We ran GGA-PBEsol on AgCu2Al (space group P3m1) (at 7.5 GPa) and found that its DOS within ~0.4 eV of E_F is 0.253 states/eV per atom.
We ran revTPSS on cubic GeTe and found that its volume per atom is 26.2 Å³ per atom. When it is measured, the volume is 26.81 Å³/atom (diffraction).
We ran r²SCAN on GeMoSi₃Ti₃ (space group #6) (-2% uniaxial strain along [100]) and found that its volume per atom is 14.6 Å³ per atom.
We ran vdW-DF on CoNiSi₆W (space group #156) (remark: doubtful: it includes the strain energy of another functional's geometry) and found that its formation energy is 0.02 eV/atom.
When Pb8SSe7 (space group Pmmm) is calculated with r2SCAN+rVV10 (remark: doubtful), the conduction-band effective mass is 0.15 m_0.
We ran PBE+D3 on rhombohedral IKO₃ (space group #160) (started as R3) and found that its theoretical direct band gap is 1.842 eV. Experiment gives IKO3 (P1) an optical gap of 4.02 eV (single crystal, 298 K, optical absorption edge).
We ran GGA-PBEsol on CoMnNiPt (space group #47) (-1.5% biaxial strain in the (001) plane) and found that its magnetic moment per atom is 1.10 Bohr magnetons per atom.
When HfTi2MoN4 (space group P3m1) (at 3 GPa) is calculated with GGA-PBEsol, the DOS within ~0.2 eV of E_F is 0.557 states/eV per atom.
We ran GGA-PBEsol on Al₅GaN₆ (space group #146) and found that its hole effective mass m_h* harmonically averaged over directions is 0.679 m_0, its Hill shear modulus is 117.4 GPa, its polycrystalline Young's modulus (Hill) is 294.5 GPa, its single-crystal elastic constant C11 is 374.1 GPa and its single-crystal elastic constant C12 is 135.7 GPa.
When F₆HfZn (space group #225) is calculated with r²SCAN, the theoretical VBM–CBM gap is 7.15 eV.
When ReSeTe (space group #187) is calculated with PBE+D3(BJ), the volume per atom is 21.6 Å³ per atom.
We ran GGA-PBEsol on TiAl2 (space group Cmmm) and found that its volume per atom is 15.6 Å³ per atom. When TiAl2 (Cmmm) is measured, the volume is 16.09 Å³/atom (diffraction).